When Zn2GaSn intermetallic (Pmma) is calculated with MACE-MPA-0 (machine-learned potential), the ΔH_f is 0.06 eV per atom.

We ran DFT-PBEsol on LuPd5Al2 intermetallic (I4/mmm) and found that its ρ is 10.43 g/cm³, its ⟨d_NN⟩ is 2.629 angstrom, its unit-cell parameter a is 4.060 angstrom, its length of lattice vector c is 14.70 angstrom and its average Lu-site bond length (12 nearest neighbors) is 2.899 angstrom. Experiment gives it a = 4.089 Å.

When AsBr4Rb (C2) is calculated with DFT-PBEsol, the ΔH_f is -1.00 eV per atom.

We ran DFT-r2SCAN on Mg3V2O8 (magnesium vanadium oxide) (R-3m) and found that its ΔH_f is -2.73 eV per atom.

When C10H2I2O2S2 (P2_1/c) (at 3 GPa) is calculated with CHGNet 0.3.0+D3(BJ) (machine-learned potential), the average volume per atom is 12.8 A^3/atom. In experiments on C10H2I2O2S2 (P21/c) at ambient pressure, the volume is 16.37 Å³/atom (93 K, diffraction).

When Ca2HfSnPN3 (Pm) is calculated with MS-PBEl, the D(E) averaged from about 0.2 eV below to about 0.2 eV above E_F is 0.029 states/eV per atom.

When GeHf2O8Ti (Cmmm) is calculated with SG4, the transverse wave speed c_T in a polycrystalline solid is 3.838 km/s and the Θ_D (elastic) is 571.1 K.

When CrSn3 intermetallic (I4/mmm) is calculated with DFT (LDA), the net magnetic moment μ is 1.02 Bohr magnetons per atom.

We ran SevenNet-l3i5 (machine-learned potential) on SrY2Cl8 (strontium yttrium chloride) (P4/mmm) and found that its B_0 is 36 GPa.

When AgBr5ClCs2Ge (I4mm) (lattice fixed to that of Cs2AgPbBr5Cl) is calculated with DFT-HSE06, the D(E) averaged from about 0.2 eV below to about 0.2 eV above E_F is 0.171 states/eV per atom.

When CaAg2Ge2 (calcium silver germanide) (I4/mmm) (+4.5% equibiaxial strain in (001)) is calculated with DFT-r2SCAN, the average volume per atom is 21.3 A^3/atom. When unstrained CaAg2Ge2 (I4/mmm) is measured, the volume is 20.49 Å³/atom (diffraction).

We ran PET-OMAD-S (machine-learned potential) on Ca5Mg4Al intermetallic (P4/mmm) and found that its ΔH_f is -0.11 eV per atom.

We ran BEEF-vdW on Y2Hf2Rh3 (R-3m) and found that its average volume per atom is 21.5 A^3/atom.

When Cu2HgSiSeS2Te (Cm) (+3% uniaxial strain along [001]) is calculated with DFT-HSE06, the computed minimum direct band gap is 1.298 eV, the total energy per atom referenced to zero strain is 3.855 meV/atom and the σ_uniaxial (tensile > 0) is 1.858 GPa.

We ran optPBE-vdW on BaIn6Al2 intermetallic (P4/mmm) and found that its ΔH_f is -0.11 eV per atom.

We ran PET-OMat-S (machine-learned potential) on MnNi5 (P-62m) and found that its G_VRH is 76.12 GPa, its VRH-averaged elastic modulus E is 184.3 GPa, its elastic constant C11 is 222.4 GPa, its elastic constant C12 is 73.99 GPa, its elastic constant C13 is 27.09 GPa and its elastic constant C33 is 253.7 GPa.

We ran DFT-PBEsol on AuSnSb (gold tin antimonide) (P4_222) and found that its D(E) averaged from about 0.4 eV below to about 0.4 eV above E_F is 0.387 states/eV per atom.

We ran DFT-HSE06 on ordered In0.4Ga0.6P0.8As0.2 (Cm) (ε_[100] = +1%, uniaxial) and found that its unit-cell parameter a is 13.43 angstrom, its lattice parameter b is 3.994 angstrom, its length of lattice vector c is 9.853 angstrom, its ρ is 4.615 g/cm³, its ⟨d_NN⟩ is 2.422 angstrom and its shortest Ga–X distance (X in the first shell) is 2.362 angstrom.

When Mn2FeCo4Ni5 intermetallic (Pmm2) (+1.5% equibiaxial strain in (001)) is calculated with MEAM (force field), the total energy per atom referenced to zero strain is 3.655 meV/atom and the mean in-plane stress (negative in compression) is 3.384 GPa.

When C8H4Sb2 (P21/c) is calculated with r2SCAN+D4 (remark: doubtful: it includes the strain energy of another functional's geometry), the ΔH_f is 0.46 eV per atom.

We ran DFT-r2SCAN on Se8SiV4 (F-43m) and found that its unit-cell parameter a is 10.30 angstrom, its ρ is 5.243 g/cm³ and its ⟨d_NN⟩ is 2.418 angstrom.

When SiSnTe3 (P-31m) (+1.5% equibiaxial strain in (0001)) is calculated with optB88-vdW, the computed band gap is 0.00 eV.

We ran DFT-r2SCAN on Mg2Hf2Nb intermetallic (I4/mmm) and found that its ΔH_f is 0.09 eV per atom.

When Sn3PbO (tin lead oxide) (Cmcm) is calculated with AM05, the D(E) averaged from about 0.2 eV below to about 0.2 eV above E_F is 0.428 states/eV per atom.

When Au3AgSn3 intermetallic (Cm) is calculated with BEEF-vdW (remark: doubtful: it includes the strain energy of another functional's geometry), the ΔH_f is 0.01 eV per atom.

When ordered Ba1.5Sr0.5SnO4 (Amm2) is calculated with DFT (LDA), the computed minimum direct band gap is 2.618 eV.

When GeHfMg2O6 (R3) (ε_[0001] = +2.4%, uniaxial) is calculated with DFT-r2SCAN, the average volume per atom is 10.6 A^3/atom.

When Ag2Cu7 intermetallic (P-31m) is calculated with SevenNet-l3i5 (machine-learned potential), the B_0 is 133 GPa.

When YTiNbIr2 intermetallic (I-4m2) is calculated with DFT-PBEsol (remark: without LO-TO splitting), the top zone-centre optical mode is 288 cm^-1.

We ran DFT-r2SCAN on an ultrathin sheet of ZrS2 (zirconium sulfide) and found that its EA is 5.23 eV.

When ordered Ga0.875Al0.125Se (P3m1) is calculated with r2SCAN+D3(BJ), the computed band gap is 1.43 eV.

When C8H8N2O2 (C2/c) (at 3 GPa) is calculated with TASK, the electron effective mass m* is 1.70 m_e.